Calculated properties

PBE run on AuPd2Sn in Ama2 (remark: doubtful: it includes the strain energy of another functional's geometry) finished: formation energy = -0.3 eV/atom
PBEsol run on Nb8Ni2GaSi (niobium nickel gallium silicide) in P422, No. 89 finished: volume = 16 Å³/atom
PET-OMAD-S (machine-learned potential) run on In4AlAsSb4 in R3m finished: elastic constant C44 = 20.50 GPa, Poisson's ratio (Hill average) = 0.286, Vickers hardness (empirical estimate) = 3.522 GPa, longitudinal speed of sound in a polycrystal = 3.792 km/s, transverse speed of sound in a polycrystal = 2.076 km/s, elastic Debye temperature = 216.7 K
PBE+D3(BJ) run on ordered ZrS1.5Se0.5 in P3m1, No. 156 finished: volume = 23 Å³/atom
PBEsol run on 2H-copper aluminum dioxide in P63/mmc, No. 194 finished: static dielectric constant = 10 [measured: CuAlO2 (R-3m): static permittivity = 5.5 (single crystal, along c, polarized infrared reflectance)]
SCAN run on tungsten hemiboride in I4/mcm, No. 140, -3% equibiaxial strain in (001), other strain components zero finished: density of states within about 0.2 eV of the Fermi level = 0.473 states/eV per atom
AM05 run on HfSTe in P3m1, No. 156, ε_[11-20] = -2%, uniaxial finished: computed band gap = 0.0 eV
PET-OMAD-S (machine-learned potential) run on titanium(IV) oxide in P3221, No. 154, biaxial ε∥ = +0.8%, (0001) plane finished: energy relative to the unstrained cell = 0.475 meV/atom, mean in-plane stress, positive in tension = 0.492 GPa
PET-MAD-S 1.6 (machine-learned potential) run on titanium(IV) carbide in P63/mmc, No. 194 finished: volume = 12 Å³/atom [measured: TiC (Fm-3m): volume = 10.13 Å³/atom (diffraction)]
vdW-DF-cx run on CaCl2-type CaBr2 in Pnnm, +1.2% biaxial strain in the (100) plane (remark: without LO-TO splitting) finished: highest zone-center phonon = 207 cm-1
r2SCAN run on SnCd2SeTe2 in P-3m1, No. 164 finished: density of states within about 0.2 eV of the Fermi level = 0.146 states/eV per atom
PBE+U run on CdCo7O8 (cadmium cobalt oxide) in Cm, No. 8 finished: lattice constant a = 11.46 Å, lattice constant b = 6.641 Å, lattice constant c = 5.336 Å, β of the conventional cell = 90.00 °